DFT results

Formula, Symmetry, System, Functional, Volume [Å³/atom], observed
Cd2PbSe3, P2_1/m, -, DFT (PBEsol), 24.7, -
Pd2Sc3Sn4, P-6, -, PET-OMAD-S (machine-learned potential), 20.6, -
GeHfO3, Pm-3m, at 6 GPa, r2SCAN meta-GGA, 13.2, -
Ca2InLaS4, P2/m, ε_biax = -2.4% in the (001) plane, r2SCAN meta-GGA, 25.0, -
FeIrNd2O6, P4/mmm, -, PET-OMat-S (machine-learned potential), 12.4, -
C52H46O4, P-1, -, DFT-LDA, 8.4, "volume 9.51 Å³/atom (100 K, diffraction)"
Mg2N4SiSn, I-4, -, r2SCAN meta-GGA, 12.2, -
CaFeN2Sr, C2/m, uniaxial strain ε = -1.5% along [100], PET-OMat-S (machine-learned potential), 17.4, -